DFT results

cubic Cu3AsS4 (space group P-43m), +2.4% equibiaxial strain in (001), other strain components zero by PBEsol+D3 => computed E_gap 0.00 eV; vs measured: unstrained Cu3AsS4 (Pmn21): band gap = 1.24 eV
β-selenium dioxide by evGW@r²SCAN => computed direct band gap 6.657 eV
NiAs-type SnIr by HSE => DOS near EF (about ±0.2 eV) 0.300 states/eV per atom, mean carrier speed at the Fermi energy 10.44 10⁵ m/s
Mg2HgZn2S5 (space group R3m) by PET-OMat-S (machine-learned potential) => heat of formation -0.90 eV/atom
rhombohedral AlIn4N5 (space group R3m) by evGW@r²SCAN => computed direct band gap 0.749 eV
Fe7Pd (space group R-3m) by SevenNet-l3i5 (machine-learned potential) => polycrystalline shear modulus in the Voigt-Reuss-Hill approximation 54.76 GPa, isotropic Young's modulus in the Voigt–Reuss–Hill (VRH) scheme 152.3 GPa, elastic tensor component C11 349.0 GPa, elastic tensor component C12 208.2 GPa, elastic tensor component C13 164.8 GPa, elastic tensor component C33 318.8 GPa
rhombohedral ZnCd2Ca2Te5 (space group R3m) by GGA-PBEsol (remark: doubtful) => mean electronic dielectric constant ε∞ 6.954, directionally averaged long-wavelength refractive index 2.637
orthorhombic SiSSe (space group Ima2) by HSE06+D3 => computed E_gap 3.48 eV
monoclinic VNbB8 (space group C2/m), at p = 12 GPa by CHGNet 0.3.0 (machine-learned potential) => V/N 8.0 Å3/atom
tetragonal Mo5Lu (space group P4/mmm), in the LaMo5 lattice by GGA-PBEsol => DOS near EF (about ±0.2 eV) 0.842 states/eV per atom
rhombohedral AlAg2NaCl6 (space group R3) by PET-OMat-S (machine-learned potential) => polycrystalline shear modulus in the Voigt-Reuss-Hill approximation 9.03 GPa, isotropic Young's modulus in the Voigt–Reuss–Hill (VRH) scheme 24.50 GPa, elastic tensor component C11 46.94 GPa, elastic tensor component C12 27.67 GPa, elastic tensor component C13 18.17 GPa, elastic tensor component C33 38.49 GPa
trigonal InNi2CuSb (space group P3m1) by DFT-LDA => DOS near EF (about ±0.2 eV) 0.346 states/eV per atom